layered lithium niobite | hybrid DFT (HSE06) | volume: 9.4 Å³ per atom; vs lab value: volume = 9.66 Å³/atom (diffraction)
ZrCo2Si2 (space group I4/mmm) | revTPSS | volume: 13.1 Å³ per atom
BaGdGe2Zn2 (space group P-3m1, #164) | DFT (r2SCAN) | volume: 23.9 Å³ per atom
MoW7 (space group R-3m, #166) | DFT (r2SCAN) | volume: 15.9 Å³ per atom